CHGNet 0.3.0 (machine-learned potential) predicts that chalcopyrite AgInTe$_{2}$ ((100) in-plane biaxial strain of +1%) has a volume per atom of 35 Å³/atom. Measurements on unstrained AgInTe2 (I-42d) find a volume of 33.02 Å³/atom (diffraction).
r2SCAN+rVV10 predicts that Nb2VSe4Te2 (space group P3m1) has a net magnetic moment μ of 0.1 μ_B/atom.
PET-MAD-S 1.6 (machine-learned potential) gives tetragonal Ba$_{3}$W$_{2}$N$_{6}$ (space group I4/mmm, no. 139) (remark: without LO-TO splitting) a highest phonon wavenumber at q = 0 (without LO–TO splitting) of 858 cm⁻¹.
PBEsol gives monoclinic Hf$_{2}$MnSe$_{4}$ (space group C2/m, no. 12) a ΔE$_{f}$ of -1.1 eV/atom.
MACE-MPA-0 (machine-learned potential) gives Cd2Nb2O7 (space group C2/m) a volume per atom of 16 Å³/atom. In the lab, Cd2Nb2O7 (Fd-3m) shows a volume of 12.67 Å³/atom (diffraction).
r2SCAN predicts that trigonal Sr$_{2}$BO$_{3}$Br (space group P321, no. 150) (remark: doubtful: the cell is unstable against strain in DFT) has a C11 of -74.42 GPa, a C12 of 162.7 GPa, a C13 of 7.88 GPa, a C33 of 33.35 GPa and a C44 of -76.41 GPa.
PET-OMat-S (machine-learned potential) predicts that rhombohedral CoIn$_{2}$TiO$_{6}$ (space group R3, no. 146) (+2.25% (0001) biaxial strain, out-of-plane dimension fixed) has a strain energy E$_{s}$ of 13.44 meV/atom and a mean biaxial stress (tension positive) of 7.428 GPa.
LDA gives TiNb3CN3 (space group P3m1) (-2.4% uniaxial strain along [11-20]) a density of states N(E) averaged over approximately E$_{F}$ ± 0.2 eV of 0.413 states/eV per atom.
HSE06+BSE predicts that tetragonal Cd$_{2}$GeO$_{4}$ (space group I4/mmm, no. 139) has a spectral reflectance at 589 nm of 16.15 % and a n(589 nm) of 2.344.
PBEsol predicts that rhombohedral NaIn$_{4}$I$_{5}$ (space group R-3m, no. 166) has a calculated E$_{g}$ (direct) of 1.111 eV.
LDA predicts that rhombohedral Ti$_{2}$Pt$_{3}$Rh$_{3}$ (space group R-3m, no. 166) has a density of states N(E) averaged over approximately E$_{F}$ ± 0.2 eV of 0.607 states/eV per atom.
RPA@PBEsol predicts that tetragonal Ta$_{4}$TiVFe$_{2}$ (space group P4/mmm, no. 123) (remark: doubtful: it includes the strain energy of another functional's geometry) has a ΔE$_{f}$ of -0.1 eV/atom.